DFT results

| Crystal | Symmetry | Functional | Remark | ω_max(Γ) [cm-1] | expt. |
|---|---|---|---|---|---|
| Cu7Ag | I4/mmm | r²SCAN | without LO-TO splitting | 241 | - |
| Ca(PF6)F | P-1 | r²SCAN | without LO-TO splitting | 916 | - |
| SrV2O6 | Pnma | r²SCAN | without LO-TO splitting | 1057 | - |
| hexagonal YGaO3 | P6_3cm | r²SCAN | without LO-TO splitting | 721 | - |
| Cd3ZnSe4 | P-43m | r2SCAN+rVV10 | without LO-TO splitting | 197 | - |
| PtGeS4 | C2/m | r2SCAN+rVV10 | without LO-TO splitting | 368 | - |
| Nb2NiRuSn2 | I-42d | r²SCAN | without LO-TO splitting | 248 | - |
| V2O5 | P2_1/c | r2SCAN+rVV10 | without LO-TO splitting | 1064 | V2O5 (Pmmn): highest zone-centre phonon = 992 cm⁻¹ (Raman spectroscopy) |
| Ba2Si3O8 | P21 | r²SCAN | without LO-TO splitting | 1163 | - |
| La2MgO4 | I4/mmm | r²SCAN | without LO-TO splitting | 715 | - |
| Ba5(PO4)3Cl | P63/m | r²SCAN | without LO-TO splitting | 1075 | - |
| YCrSeO6 | P-31c | r2SCAN+U | without LO-TO splitting | 748 | - |
| ferrobustamite (Ca5FeSi6O18) | - | r2SCAN+U | without LO-TO splitting | 1088 | - |
| Li3LaAs2 | P-3m1 | r²SCAN | without LO-TO splitting | 410 | - |
| Dy2Tc2O7 | Fd-3m | r²SCAN | without LO-TO splitting | 746 | - |
| β-Na2ThF6 | - | r²SCAN | without LO-TO splitting | 459 | - |
| Li2W2O7 | P-1 | r²SCAN | without LO-TO splitting | 981 | highest zone-centre phonon = 966 cm⁻¹ (powder, Raman spectroscopy) |
| Mg4CdS5 | P3m1 | r²SCAN | without LO-TO splitting | 416 | - |
| cubic Laves phase YbCo2 | - | r²SCAN | without LO-TO splitting | 260 | - |
| MnCo5Ga4 | P4/mmm | r²SCAN | without LO-TO splitting | 300 | - |
| RbPd2O3 | R-3m | r²SCAN | without LO-TO splitting | 549 | - |
| K2Pr4O2Cl9 | P2_1/m | r2SCAN+rVV10 | has imaginary modes; without LO-TO splitting | 529 | - |
| LaBiRu2O7 | Imma | r²SCAN | has imaginary modes; without LO-TO splitting | 641 | - |
| RbZn(SO4)Cl | P21/c | r²SCAN | without LO-TO splitting | 1242 | - |
| EuPSe3 | P2_1/c | r2SCAN+rVV10 | without LO-TO splitting | 473 | - |
| Ag3MgF7 | C2/m | r²SCAN | without LO-TO splitting | 461 | - |
| CoGaTeO6 | P4_2nm | r2SCAN+U | without LO-TO splitting | 802 | - |
| RbIn(SeO4)2 | R-3 | r²SCAN | without LO-TO splitting | 968 | - |
| NASICON-type KSn2(PO4)3 | - | r²SCAN | without LO-TO splitting | 1206 | - |
| Dy3CuGeS7 | P6_3 | r²SCAN | without LO-TO splitting | 428 | - |
| NbGe2 | P6222 | r²SCAN | without LO-TO splitting | 260 | - |
| Ba2V2O7 | P-1 | r²SCAN | without LO-TO splitting | 942 | - |